Simulation summary

compound, symmetry, functional, remark, result, experiment
Ba2AlV2F11 (barium aluminum vanadium fluoride), "P3_2, No. 145", HSE06, -, computed minimum direct band gap 3.91 eV, -
CsRb2LaF6 (cesium rubidium lanthanum fluoride), "C2/m, No. 12", HSE06, -, computed minimum direct band gap 7.58 eV; bandgap calculated with spin–orbit coupling (SOC) 7.50 eV, -
FeAu2CrS4 (iron gold chromium sulfide), "P-3m1, No. 164", HSE06, -, computed minimum direct band gap 1.51 eV; bandgap calculated with spin–orbit coupling (SOC) 1.28 eV, -
SrIrCl6 (strontium iridium chloride), "C2/m, No. 12", HSE06, -, computed minimum direct band gap 1.15 eV, -
Fr2NaNdBr6 (francium sodium neodymium bromide), "Fm-3m, No. 225", HSE06, 4f levels left out, computed minimum direct band gap 5.31 eV; bandgap calculated with spin–orbit coupling (SOC) 5.16 eV; computed spin-orbit-corrected direct band-gap energy 5.16 eV, -
Li4Mo5O17 (lithium molybdenum oxide), "P-1, No. 2", r²SCAN, -, computed minimum direct band gap 3.47 eV, -
Ca4S3Cl2, "C2/m, No. 12", HSE06, -, computed minimum direct band gap 4.29 eV; bandgap calculated with spin–orbit coupling (SOC) 4.02 eV, -
Sm2H4S, "R-3m, No. 166", HSE06, 4f levels left out, computed minimum direct band gap 2.09 eV, -
tetragonal Pr2MoO6, "I4_1/acd, No. 142", HSE06, 4f levels left out, computed minimum direct band gap 4.02 eV, -
Ba2UO4, Pbam, r²SCAN+U, -, computed minimum direct band gap 0.87 eV; bandgap calculated with spin–orbit coupling (SOC) 0.74 eV, -
selenium(IV) fluoride, "P2_12_12_1, No. 19", HSE06, -, computed minimum direct band gap 6.21 eV; bandgap calculated with spin–orbit coupling (SOC) 6.07 eV, -
C2H4Li2N2O6S, "P2_1/c, No. 14", HSE06, -, computed minimum direct band gap 4.91 eV; bandgap calculated with spin–orbit coupling (SOC) 4.91 eV, -
FeScO2Cl2, "Pmm2, No. 25", HSE06, -, computed minimum direct band gap 3.43 eV, -
germanium diphosphide, "Pbam, No. 55", HSE06, -, computed minimum direct band gap 1.64 eV; bandgap calculated with spin–orbit coupling (SOC) 1.65 eV, -
Y2Ti2SiO9, "C2/m, No. 12", HSE06, -, computed minimum direct band gap 4.30 eV; bandgap calculated with spin–orbit coupling (SOC) 4.27 eV, -
LiInUCl6, P-31c, HSE06, -, computed minimum direct band gap 2.80 eV, -
MnTeCl6, "C2/m, No. 12", HSE06, -, computed minimum direct band gap 3.44 eV; bandgap calculated with spin–orbit coupling (SOC) 3.15 eV, -
potassium pentachloronitrosylruthenate, "Pnma, No. 62", HSE06, -, computed minimum direct band gap 3.36 eV; bandgap calculated with spin–orbit coupling (SOC) 3.33 eV, -
Sr3BiN (strontium bismuth nitride), "P6_3/mmc, No. 194", HSE06, -, computed minimum direct band gap 0.90 eV; bandgap calculated with spin–orbit coupling (SOC) 0.61 eV; computed spin-orbit-corrected direct band-gap energy 0.61 eV, "Sr3BiN (Pm-3m): optical gap 0.89 eV (at an unstated temperature, by diffuse reflectance, on a powder), band gap 0.89 eV (powder, diffuse reflectance)"
manganous sulfate, "Pnma, No. 62", HSE06, -, computed minimum direct band gap 5.93 eV, -
Cs3Pb2I2Cl5, "I4/mmm, No. 139", r²SCAN+rVV10, -, computed minimum direct band gap 2.62 eV; bandgap calculated with spin–orbit coupling (SOC) 1.63 eV, -
SrAg2P4O12, "P4/nbm, No. 125", HSE06, -, computed minimum direct band gap 4.64 eV; bandgap calculated with spin–orbit coupling (SOC) 4.57 eV, -
C10H9CdNO8, "P-1, No. 2", HSE06, -, computed minimum direct band gap 4.17 eV; bandgap calculated with spin–orbit coupling (SOC) 4.12 eV, -
CsPaWO6 (cesium protactinium tungsten oxide), "Imma, No. 74", r²SCAN, -, computed minimum direct band gap 2.42 eV; bandgap calculated with spin–orbit coupling (SOC) 2.15 eV, -